Calculations on ordered Pb2MgSe2.5Te0.5 in P-3m1, #164 (cell parameters taken from Pb4Cd2Se5Te) with PET-OMat-S (machine-learned potential) yield an elastic constant C44 of 29.14 GPa, a Poisson's ratio (Hill average) of 0.277, a longitudinal speed of sound in a polycrystal of 3.247 km/s, a transverse speed of sound in a polycrystal of 1.805 km/s and an elastic Debye temperature of 195.4 K.
Calculations on Co2Al3 intermetallic in P-3m1, #164 with SevenNet-0 (machine-learned potential) yield an elastic constant C44 of 51.01 GPa, a Poisson's ratio (Hill average) of 0.320, a longitudinal speed of sound in a polycrystal of 6.433 km/s, a transverse speed of sound in a polycrystal of 3.311 km/s and an elastic Debye temperature of 463.4 K.
Measurements on NaSbS2 (P-1) find a volume of 23.95 Å³/atom (diffraction). Calculations on NaSbS2 in C2/c, #15 with MACE-MPA-0 (machine-learned potential) yield a volume of 25.0 Å³/atom.
When FePt (P4/mmm) is measured, the net moment is 1.7 μB/atom. Calculations on L10 FePt in P4/mmm, #123 with r2SCAN meta-GGA yield a magnetic moment of 1.81 μB/atom.
As measured, unstrained WO3 (P21/c) has a volume of 13.22 Å³/atom (diffraction). Calculations on the tungsten oxide WO3 in P-42_1m, #113 (biaxially strained by +1% in the (110) plane) with DFT (PBEsol) yield a volume of 14.1 Å³/atom.
With r²SCAN+D3(BJ), we obtain for C12Cl8N4Se2 in C2/m, #12 (remark: doubtful: the gap is so narrow that the bands may be inverted) an electron effective mass of 7.96 m_e.
With DFT-LDA, we obtain for Ba3ZnAs2O in P4/mmm, #123 (external pressure of 2 GPa) a volume of 29.7 Å³/atom.
Calculations on C22H19NOSe in P1, #1 (external pressure of 2 GPa) with HLE17 yield a computed smallest direct gap of 2.205 eV.